DFT results

rhombohedral Al$_4$NiCo [R$\bar{3}$m] by LDA => E$_f$ -0.42 eV/atom
monoclinic ZrCaO$_3$ [Cm] by MACE-MPA-0 (machine-learned potential) => E$_f$ -3.32 eV/atom [observed: ZrCaO3 (Pnma): formation enthalpy -1767 kJ/mol (298 K, Kubaschewski's thermochemical tables)]
LiGa [Fd-3m] by r²SCAN => E$_f$ -0.35 eV/atom [observed: formation enthalpy -69 kJ/mol (by direct reaction calorimetry)]
trigonal Ga$_2$In$_4$AsSb$_5$ [P3m1] by PET-OMAD-S (machine-learned potential) => E$_f$ -0.09 eV/atom
tetragonal TiCd$_2$SiO$_6$ [P4/mmm] by PBE => E$_f$ -1.91 eV/atom
FeNiCdZn [Pmm2] by PBE => E$_f$ 0.16 eV/atom
trigonal VWHfC$_3$ [P$\bar{3}$m1], P-3m1 order with 0% unlike pairs by PET-OMat-S (machine-learned potential) => E$_f$ -0.40 eV/atom
Zr2Si3C2Ge3 [R3m] by r²SCAN => E$_f$ 0.17 eV/atom
trigonal InScS$_3$ [P3m1] by r2SCAN+D3(BJ) => E$_f$ -1.37 eV/atom
trigonal In$_4$Al$_4$Sb$_5$As$_3$ [P3m1] by PET-OMat-S (machine-learned potential) => E$_f$ -0.16 eV/atom
ScInGaN3 [Imm2] by optB88-vdW => E$_f$ -0.96 eV/atom
monoclinic CoCuOS [Cm] by BLYP (remark: doubtful: it includes the strain energy of another functional's geometry) => E$_f$ -0.38 eV/atom
hexagonal Co$_2$Ge [P6$_3$/mmc] by revPBE => E$_f$ -0.06 eV/atom
rhombohedral In$_3$Ge$_2$ [R$\bar{3}$m] by MACE-MPA-0 (machine-learned potential) (remark: doubtful: it includes the strain energy of another functional's geometry) => E$_f$ 0.17 eV/atom
tetragonal Ni$_3$Co$_3$Mg$_2$C$_2$ [P$\bar{4}$m2] by SCAN (remark: doubtful: it includes the strain energy of another functional's geometry) => E$_f$ -0.05 eV/atom
tetragonal Co$_2$RuTa [P4/mmm] by LDA => E$_f$ -0.29 eV/atom